GGA-PBE run on Ge4Si in C2/m (remark: doubtful: the gap is so narrow that the bands may be inverted) finished: effective mass of electrons = 0.02 mₑ
rigid-ion Morse (force field) run on MgZn3O4 in P3m1, -1.2% biaxial strain in the (11-20) plane finished: average volume per atom = 12 A^3/atom
GGA-PBEsol run on GaO3Sc in R32, No. 155 finished: elastic stiffness c33 = 286.6 GPa, elastic stiffness c44 = 77.18 GPa, Voigt-Reuss-Hill Poisson ratio ν_VRH = 0.317, isotropic aggregate VP = 7.841 km s⁻¹, transverse wave speed cT in a polycrystalline solid = 4.056 km s⁻¹, elastic-constant Debye temperature TD = 613.9 K
GGA-PBE run on Ge3MoSi3W2 in Cm, No. 8 finished: average volume per atom = 15 A^3/atom
SevenNet-0 (machine-learned potential) run on Ba3TaHf2O9 in P4/mmm finished: elastic stiffness c44 = 74.65 GPa
GGA-PBEsol run on Al4Ti3 in C2/m, No. 12 finished: density ρ = 3.756 g/cm^3, mean nearest-neighbor separation = 2.705 Å, a = 9.450 Å, cell parameter along the b axis = 4.192 Å, c = 5.615 Å, β angle of the conventional unit cell = 90.35 °
GGA-PBE run on Ba3HfTi2O9 in P4mm, -2% uniaxial strain along [001] finished: effective mass of electrons = 0.68 mₑ
PET-OMat-S (machine-learned potential) run on In8N5P3 in P3m1, No. 156 finished: ΔEf = 0.1 eV per atom
GW (G0W0 from PBE) run on stishovite (O2Si), uniaxial strain ε = -1.2% along [110] finished: calculated band-gap energy = 7.9 eV [experiment: unstrained O2Si (P42/mnm): optical gap 8.75 eV (single crystal, 290 K, optical absorption threshold)]
GGA-PBEsol run on C5Nb4Ta in C2/m, No. 12, uniaxial strain ε = +1.5% along [010] finished: mean density of states in a window of roughly ±0.2 eV centred on EF = 0.348 states/eV per atom, energy difference ΔE with respect to the unstrained lattice = 3.487 meV atom⁻¹, uniaxial stress (+ tensile, − compressive) = 6.940 GPa
GGA-PBEsol run on BaBiIO2 in Cmcm, No. 63 finished: calculated band-gap energy = 2.9 eV
SevenNet-l3i5 (machine-learned potential) run on hcp Cu (remark: without LO-TO splitting) finished: highest Γ-point phonon frequency = 269 cm-1
HSE06@PBE run on SnGeBi4Te8, sheet (remark: doubtful) finished: electron affinity (EA) = 4.9 eV
GGA-PBE run on sapphire (Al2O3) (remark: doubtful: it includes the strain energy of another functional's geometry) finished: ΔEf = -2.9 eV per atom [experiment: formation enthalpy -1669.8 kJ/mol, or -3.4613 eV/atom (α, 298 K)]
MACE-MPA-0 (machine-learned potential) run on C8Si7Sn in P3m1, No. 156 finished: lowest ω_opt(Γ) (< 0 if imaginary) = 71.12 cm-1
PBE+U run on Eu5Sn2As6 in Pbam finished: average volume per atom = 29 A^3/atom [experiment: volume 27.68 Å³/atom (150 K, diffraction)]
SevenNet-0 (machine-learned potential) run on Bi2GaInN8Sc4 in Cmmm, No. 65 finished: ΔEf = -0.6 eV per atom
rSCAN run on CoOCl, sheet finished: electron affinity (EA) = 5.6 eV
GGA-PBEsol run on YAl7N8 in P4/mmm, at 1.5 GPa finished: average volume per atom = 9 A^3/atom
GW (G0W0 from PBE) run on rock-salt PbTe in Fm-3m finished: calculated direct band gap = 0.922 eV [experiment: smallest direct gap 0.32 eV (rocksalt, 300 K, direct)]
rigid-ion Morse (force field) run on Ruddlesden-Popper Sr2ZrO4 in I4/mmm, at 4 GPa finished: elastic stiffness c44 = 37.95 GPa, Voigt-Reuss-Hill Poisson ratio ν_VRH = 0.300, isotropic aggregate VP = 6.700 km s⁻¹, transverse wave speed cT in a polycrystalline solid = 3.580 km s⁻¹, elastic-constant Debye temperature TD = 479.0 K
HSE06@PBE run on r-BN finished: calculated direct band gap = 6.132 eV [experiment: BN (hexagonal (h-BN), P63/mmc): smallest direct gap 6.4 eV (film, 300 K, photocurrent spectroscopy)]
PBE+D3(BJ) run on ReSSe in R3m finished: average volume per atom = 18 A^3/atom
PBE+D3(BJ) run on Hf4S2Se3Te3 in P3m1, No. 156 finished: a = 3.744 Å, c = 24.96 Å, density ρ = 7.663 g/cm^3, mean nearest-neighbor separation = 2.672 Å, shortest Hf nearest-neighbour distance = 2.527 Å, maximum first-shell Hf–neighbour separation r_max = 2.876 Å
r2SCAN+rVV10 run on AsClV in Amm2, No. 38, -4.5% (100) biaxial strain finished: magnetic moment per atom = 0.1 μB per atom
r2SCAN+D3(BJ) run on LiSc in P4/mmm, No. 123 (remark: doubtful: it relaxed to a cell whose proportions differ from the given one's by over 8%) finished: ΔEf = 0.1 eV per atom
r²SCAN run on BaCaO6Ti2 in P4/mmm, No. 123, uniaxial strain ε = +0.8% along [110] finished: average lateral strain = -0.185 %
r²SCAN run on Co6HfSi6Zr2 in C2/m, No. 12, -0.8% (001) biaxial strain finished: maximum first-shell Zr–neighbour separation r_max = 3.043 Å, strain perpendicular to the (001) plane = 0.499 %
RPBE run on HfSSe, sheet finished: ΔEf = -1.4 eV per atom
HSE run on AlLa2O6Sc in I4/m, No. 87 finished: calculated band-gap energy = 4.9 eV
PET-MAD-S 1.6 (machine-learned potential) run on MoW3 in Ama2, No. 40 finished: average volume per atom = 16 A^3/atom
GGA-PBE run on rutile GeO2, (001) biaxial strain, ε∥ = +3%, ε⊥ = 0 finished: energy difference ΔE with respect to the unstrained lattice = 17.84 meV atom⁻¹, average in-plane stress (σxx + σyy)/2 (tensile > 0) = 9.292 GPa